First-principles data

1. orthorhombic Tl₆SiGeF₁₄ (space group Cmmm), under 6 GPa: PBEsol hole effective mass (harmonic mean over directions) 1.018 m_0
2. PtFe3 (space group P4/mmm), on the lattice of MnFe3: revPBE density of states within about 0.2 eV of the Fermi energy 1.172 states/eV per atom, ⟨vF⟩ 2.382 10⁵ m/s, spin polarisation in the vicinity of the Fermi level -25.34 %, largest on-site spin moment 2.524 μ_B; vs experiment: unstrained PtFe3 (Pm-3m): ordered moment 2.7 μB (for Fe)
3. monoclinic Zn₃HgS₂Se₂ (space group Cm), +1.5% axial strain along [100] at fixed cross-section: PBEsol energy relative to the unstrained structure 1.247 meV atom⁻¹, uniaxial stress σ (positive in tension) 1.653 GPa
4. hexagonal Pt₂Si₃ (space group P6₃/mmc): rVV10 density of states within about 0.2 eV of the Fermi energy 0.317 states/eV per atom
5. monoclinic hafnium(IV) oxide, (010) plane strained biaxially by +1%: GW (G0W0 from PBE) calculated band gap Eg 5.63 eV; vs experiment: unstrained HfO2 (monoclinic, P21/c): band gap 6.0 eV (approximate)
6. TaC (space group P63mc): PBE density ρ 11.37 g/cm3, mean nearest-neighbour distance 2.082 angstrom, unit-cell parameter a 3.426 angstrom, unit cell dimension c 11.09 angstrom, Ta-site bond length averaged over the 4 nearest neighbours 2.092 angstrom; vs experiment: TaC (cubic, Fm-3m): density 14.5 g/cm³ (293 K)
7. tetragonal bismuth iron oxide, (001) plane strained biaxially by +3%: vdW-DF-C09 net magnetization 0.00 Bohr magnetons per atom; vs experiment: BiFeO3 (perovskite): saturation moment per atom 0.01 μB (in a saturating field, 5 K, weak ferromagnetism of canted antiferromagnet, epitaxial film, SQUID magnetometry)
8. CrSe₂ (chromium diselenide), 2D sheet: PBE mean nearest-neighbour distance 2.489 angstrom, thickness t measured between outermost atomic centres 2.984 angstrom, unit-cell parameter a 3.452 angstrom, Cr-site bond length averaged over the 6 nearest neighbours 2.489 angstrom
9. monoclinic AlIn₆P₂As₅ (space group Cm): r²SCAN unit-cell parameter a 18.43 angstrom, lattice constant b 4.232 angstrom, unit cell dimension c 10.37 angstrom, density ρ 5.102 g/cm3, mean nearest-neighbour distance 2.547 angstrom, lattice angle β of the conventional cell 112.0 °
10. antifluorite dimagnesium silicide: PBE calculated band gap Eg 0.21 eV; vs experiment: band gap 0.78 eV (antifluorite, indirect, extrapolated to 0 K, electrical measurements)
11. Pd3Ni3GeSi2 (space group Pm): PET-OMat-S (machine-learned potential) bulk elastic modulus 167 GPa
12. cubic MoRu (space group Pm3̄m): PBE (remark: doubtful: the cell is unstable against strain in DFT) C11 65.69 GPa, C12 357.3 GPa, C44 80.02 GPa